[hybrid DFT (HSE06)] dimercury difluoride [I4/mmm, tetragonal]: formation enthalpy = -1.28 eV atom⁻¹; vs experiment: formation enthalpy = -1.25 eV/atom
[DFT (r2SCAN)] dithallium trioxide [Ia-3, cubic]: volume = 15.0 Å^3/atom; vs experiment: volume = 14.61 Å³/atom (diffraction)
[r²SCANh] Gd(NO3)(OH)2 [P2_1, monoclinic]: lattice parameter a = 6.318 angstrom, b-axis length = 3.720 angstrom, lattice parameter c = 7.727 angstrom, lattice angle β = 96.55 °
[LAK] chalcopyrite copper indium selenide [I-42d, tetragonal]: C33 = 74.0 GPa, C44 = 32.7 GPa, C66 = 29.6 GPa
[revPBE] orthorhombic perovskite barium zirconium trisulfide (remark: of the electrons alone, at long wavelengths): refractive index = 3.03, Δn = 0.0318
[vdW-DF3-opt2] zinc-blende carborundum (remark: without LO-TO splitting): top zone-centre optical mode = 781 1/cm; vs experiment: highest zone-centre phonon = 797.5 cm⁻¹ (3C (zinc blende), 292 K, FTIR reflectance)
[revPBE] strontium magnesium tetrafluoride [P2_1, monoclinic]: computed minimum direct band gap = 6.74 eV
[HSEsol] hcp elemental cadmium: lattice parameter a = 2.970 angstrom, lattice parameter c = 5.486 angstrom; vs experiment: a = 2.979, c = 5.618 Å (distorted hcp, 299 K)